Crystal  Symmetry  System  measured  Method  Result
calcium thioaluminate  I422, No. 97  -1.6% uniaxial strain along [100]  unstrained CaAl2S4 (Fddd): band gap 4.83 eV (single crystal, 13 K, optical absorption)  LDA  computed min. direct gap 3.400 eV
BSiPN4  R3  -  -  N12  computed min. direct gap 4.822 eV
C6H18BGaO  P21/c, No. 14  at 0.5 GPa  -  HSE06+D3  computed min. direct gap 6.954 eV; directional harmonic mean hole mass ⟨1/mh*⟩⁻¹ 3.848 m_e
In2B3N5  I-4m2, No. 119  at 4 GPa  -  HSE06  computed min. direct gap 1.744 eV